| Crystal | Space group | Case | Method | Remark | Result | experimental value |
|---|---|---|---|---|---|---|
| FeB-type HfB | Pnma | - | r2SCAN | - | formation enthalpy -0.79 eV atom⁻¹ | HfB (phase not stated): formation enthalpy = -47 kcal/mol, or -1.02 eV/atom (298 K) |
| rhombohedral Bi6MoO12 | R-3 | - | r2SCAN+rVV10 | - | density ρ 8.94 g/cm³; formation energy with respect to competing phases 27 meV atom⁻¹; cohesive energy (E_coh) 4.45 eV atom⁻¹ | - |
| tetragonal K3O7Ta2 | I4/mmm | (001) face | r2SCAN | - | E_vac − EF 4.48 eV | - |
| V | Im-3m | - | r2SCAN+rVV10 | - | volume 13.2 Å3/atom | volume = 13.88 Å³/atom (diffraction) |
| monoclinic LaP2S6Tl | P21/c | - | r2SCAN+U, at the ground state's structure | - | estimated EC − E_5d(Ce³⁺) 0.32 eV | - |
| monoclinic N2SiSr | P21/c | - | r2SCAN | - | ion-clamped dielectric constant (r²SCAN) 4.43 | - |
| orthorhombic Ni6Sb5Sm3 | Pmmn | - | r2SCAN | - | density ρ 8.77 g/cm³; formation energy with respect to competing phases 8 meV atom⁻¹; density of states at the Fermi energy 0.53 per eV per atom | - |
| cubic Mg3Rh4Sn | Im-3m | (110) face, sites: 2 | the study of adsorption in the RPA (on RPBE's orbitals and structures) | - | ΔE_RPA(top − best non-top site) for CO -0.28 eV | - |
| half-Heusler NiSbTi | - | - | the RPA on formation and cohesion (on r2SCAN's orbitals) | from hcp Ti | formation energy in the random phase approximation -0.53 eV atom⁻¹ | - |
| antifluorite SiSr2 | - | - | r2SCAN | - | bulk modulus B0 31 GPa | - |
| triclinic (C6H13N2)(H2AsO4)·H2O | P-1 | - | DD-r2SCANH with spin-orbit coupling | - | bandgap difference (lowest direct − fundamental, DD-r2SCANH) 0.02 eV | - |
| GaPSe2S2 | P21/c | - | r2SCAN+rVV10 | - | volume 24.7 Å3/atom | - |
| orthorhombic AgSY3 | Pnma | - | r2SCAN | - | volume 25.8 Å3/atom | - |
| orthorhombic Cu3Ge | - | (021) face | r2SCAN | - | E_vac − EF 4.59 eV | Cu3Ge (ε1 (orthorhombic), Pmmn): work function = 4.47 eV (film, epitaxial on c-plane sapphire, twinned, average over surface, KPFM) |
| rhombohedral AlO3V | R-3 | (001) face | r2SCAN+U+rVV10 | - | specific surface energy 1.98 J/m^2 | - |
| monoclinic Ag8Au3 | C2/m | - | r2SCAN+rVV10 | - | volume 17.0 Å3/atom | - |